Computed values

compound & symmetry & experiment & method & incompressibility [GPa] \\
\hline
Ge1 N4 O2 Si2 Zr1 & P1 & - & MACE-MPA-0 (machine-learned potential) & 86 \\
MgSnAs2 & R3m & - & RPBE & 39 \\
Ag1 Cl6 Cs1 Rb1 Sb1 & F-43m & - & LDA & 38 \\
Br1 Cl5 Cs2 Sn1 & I4mm & - & PET-OMat-S (machine-learned potential) & 8 \\
Al3 Ga1 P4 & P-43m & - & PET-MAD-S 1.6 (machine-learned potential) & 80 \\
Bi2 Se3 & C2/m & Bi2 Se3 (R-3m): bulk modulus = 32.9 GPa (powder, equation-of-state fit) & PBE+D3(BJ) & 38 \\
Co1 Fe2 Pd1 & Cmcm & - & EAM (force field) & 180 \\
Br1 Ca1 P1 Sr1 & P4/mmm & - & PBEsol & 44 \\
Al4 As1 B4 N4 P3 & P-6m2 & - & PBE+D3(BJ) & 83 \\
Lu1 Nb1 O4 & P21 & - & MACE-MPA-0 (machine-learned potential) & 179 \\
C2 Si1 Ti1 & P3m1 & - & PBEsol & 190 \\
ScIn3C3 & P-6m2 & - & PET-OMat-S (machine-learned potential) & 80 \\
In1 N2 Sc1 & P4/mmm & - & PBE & 176 \\
Mg1 Pb1 S1 Se1 & R3m & - & PBEsol & 63 \\
Al3 As3 In2 P2 & Imm2 & - & MACE-MPA-0 (machine-learned potential) & 75 \\
Co1 Fe1 Ni1 & Imm2 & Co1 Fe1 Ni1 (alloy, Fm-3m): bulk modulus = 177 GPa (from single-crystal sound velocities) & EAM (force field) & 155 \\
PtPd2NiSi4 & Pm & - & PET-OMat-S (machine-learned potential) & 153 \\
Ag1 Al5 & C2/m & - & EAM (force field) & 91 \\
Al3 Ga1 O6 & Cm & - & PBE & 177 \\
Ge2 Mg1 N8 Sn2 Zn3 & P1 & - & PET-OMat-S (machine-learned potential) & 137 \\
Al6 Co2 Cu1 Ni3 & Pmm2 & - & PET-OMat-S (machine-learned potential) & 155 \\
Co1 Ga3 Hf3 Zn2 & P-6 & - & PET-OMat-S (machine-learned potential) & 114 \\
Br7 Ca4 I1 & Cm & - & PET-OMat-S (machine-learned potential) & 24 \\
InGaAl2Sb4 & P-4m2 & - & PBE & 45 \\
Ga1 Sb1 & - & bulk modulus = 57 GPa & PBEsol+D3 & 53 \\
PtPd5Si3 & Amm2 & - & MACE-MPA-0 (machine-learned potential) & 183 \\
Ag1 Al1 Cl4 & C2/m & - & PBE+D3(BJ) & 21 \\
CsKB6H6 & F-43m & - & PBEsol & 15 \\
α-Al2O3 & - & bulk modulus = 254 GPa & MACE-MPA-0 (machine-learned potential) & 232 \\
Al2 Ga2 Sr1 & C2/m & - & PET-OMat-S (machine-learned potential) & 51 \\
As4 Bi1 Ga4 In4 Sb3 & R3m & - & PET-OMat-S (machine-learned potential) & 44 \\
Hf1 N2 Ti1 Zr2 & Amm2 & - & PBEsol & 197 \\